formula & space group & theory & result & experiment \\
\hline
La$_{2}$DyCuS$_{5}$ & Cmc2$_{1}$ & PBE & V/N 22.1 A^3/atom & - \\
KNb(CN)$_{3}$ & P$\bar{3}$m1 & r2SCAN & formation energy per atom -0.02 eV atom⁻¹ & - \\
CaEuP2 & P-62m & r2SCAN+rVV10 & theoretical density 4.26 g cm⁻³; energy above the convex hull of competing phases 27 meV atom⁻¹; crystal binding energy relative to isolated atoms 4.22 eV atom⁻¹; density of states at the Fermi energy 0.31 per eV per atom & - \\
Ba$_{2}$SrAg$_{3}$P$_{3}$ & P$\bar{6}$2m & HSEsol & net spin moment 0.00 μB/atom & - \\
Pb4Cu3MnO12 & R3 & r2SCAN & net spin moment 0.00 μB/atom & - \\
L10 CuAu & - & r2SCAN & V/N 14.5 A^3/atom & volume 14.39 Å³/atom (diffraction) \\
BaSe & P6$_{3}$/mmc & r2SCAN+rVV10 & theoretical density 5.04 g cm⁻³; crystal binding energy relative to isolated atoms 4.79 eV atom⁻¹ & BaSe (B1, Fm-3m): density 5.02 g/cm³; BaSe (Fm-3m): cohesive energy 800 kJ/mol (heats of formation) \\
Li$_{2}$MgZnAs$_{2}$ & I$\bar{4}$2d & r2SCAN & formation energy per atom -0.75 eV atom⁻¹ & - \\
LiBaNpN$_{3}$ & Cmcm & r2SCAN & V/N 14.8 A^3/atom & - \\
Ag$_{3}$ScCl$_{6}$ & R$\bar{3}$ & r2SCAN+rVV10 & V/N 23.1 A^3/atom & - \\
LiFeIO$_{6}$ & P312 & r2SCAN & theoretical band gap 0.67 eV & - \\
RhZr$_{3}$Te$_{2}$ & P4mm & rev-vdW-DF2 & theoretical density 7.66 g cm⁻³; energy above the convex hull of competing phases 221 meV atom⁻¹; density of states at the Fermi energy 0.66 per eV per atom & - \\